Simulation summary

At the r²SCAN+rVV10 level, the (110) surface plane of Ag3 Ge1 Te4 [I-42m] shows a surface energy of 0.4 J/m2.
At the DFT (r2SCAN) level, the (010) surface plane of B2 Er2 K2 O10 Te1 [P21/c] shows a surface energy of 0.6 J/m2.
According to r²SCAN+rVV10, Mo2 S3 Se1 [P3m1] has a formation energy of -0.9 eV/atom.
At the DFT-PBEsol level, CoB [Pnma] shows a shear modulus of 164 GPa and a Young's modulus of 422 GPa.
At the DFT (r2SCAN) level, In4 Na1 Pd2 [P4/mmm] shows a bulk modulus of 73 GPa.
At the hybrid DFT (HSE06) level, Ba2CuUO6 [I4/m] shows a computed band gap of 3.2 eV.
At the r²SCAN+rVV10, from the optical spectrum level, Fe5 Sn1 [P-3m1] shows a plasma energy of the free electrons of 5.43 eV.
At the r²SCAN+DMFT at 600 K with a fixed double counting level, C14 HfFe2 shows a resistivity's change with a tenth of the assumed scattering rate of 22 % and a paramagnet's electronic thermal conductivity at 600 K by DMFT of 12.1 W/(m K).
According to DFT (r2SCAN), the (001) surface plane of Ga1 Ge4 Ni2 Y4 [C2/m] (NM calculation) has a work function of 2.8 eV.
According to r²SCANh, Ca2 Ge3 O8 [C2/m] has a formation energy of -2.4 eV/atom.
According to r²SCAN+U, Cr2 La1 O8 Y1 [I-4m2] has a net magnetic moment of 0.2 μB/atom.
According to DFT (r2SCAN), Cu2 S2 Se2 Si1 Zn1 [P1] has a formation energy of -0.6 eV/atom.
At the hybrid DFT (HSE06) level, Al1 Ba1 La1 O4 [P212121] shows a static dielectric constant of 20.
According to r²SCANh, Ba2 O5 W1 [Pnma] has a computed band gap of 4.1 eV. In experiments on Ba2 O5 W1 (Pnma), the band gap is 3.9 eV (powder, UV-vis diffuse reflectance).
According to DFT (r2SCAN), the (010) surface plane of Ca1 Mo5 O8 [P21/c] has a surface energy of 1.2 J/m2.
According to Boltzmann equation in r²SCAN, Ba3 Sn2 [P4/mbm] (temperature: 300) (remark: without scattering by electrons or spins; metallic, and in good metals electrons carry most of the heat; the lattice part leaves out scattering by electrons, so may be too high) has a mean lattice thermal conductivity at 300 K by the Boltzmann equation in r2SCAN of 0.90 W/(m K), a lattice thermal conductivity in r2SCAN at 300 K in the worst direction of 0.90 W/(m K) and a ratio of the best direction's lattice thermal conductivity to the worst's at 300 K by the Boltzmann equation in r2SCAN of 1.00.
At the DFT (r2SCAN) level, the (20-21) surface plane of Al2 C1 [P63/mmc] shows a surface energy of 1.6 J/m2.
At the DFT (r2SCAN) level, Ag6 Cd1 Ga1 [P4/mmm] shows a net magnetic moment of 0.0 μB/atom.
According to hybrid DFT (HSE06), Mg3WN4 [Pmn21] has a computed least direct gap of 5.02 eV, a computed band gap with spin-orbit coupling of 4.83 eV, a density of 5.07 g/cm³ and an energy above competing phases of -106 meV/atom.
According to DFT (r2SCAN), MgZn7O8 [Cm] has a largest coupling of a longitudinal thickness vibration of 9.2 %, a largest longitudinal piezoelectric strain coefficient of 12.6 pC/N, a largest longitudinal piezoelectric stress coefficient of 1.32 C/m², a largest transverse coefficient e31,f of a clamped film of 1.34 C/m², a largest longitudinal piezoelectric voltage coefficient of 120.0 mV m/N and a largest harvesting figure e31,f²/ε of 20.3 GPa.
At the a model fitted to full electron-phonon transport (PBEsol, on bands fitted to HSE06's, with spin-orbit coupling) level, chalcopyrite CdSiP2 shows a best power factor with holes, as a mean over directions, by a model fitted to full matrix elements of 11 μW/(cm K²).
At the hybrid DFT (HSE06) level, BaTe3 [P-421m] shows a lattice thermal conductivity in its best direction at 300 K by the Boltzmann equation in HSE06 of 0.66 W/(m K).
According to DFT (r2SCAN), Ca2 Hf3 O8 [C2/m] has a density of 6.75 g/cm³, an energy above competing phases of 62 meV/atom and a cohesive energy of 7.16 eV/atom.
According to hybrid DFT (HSE06), Cd4 Ge2 O10 [Imm2] has a computed least direct gap of 2.53 eV.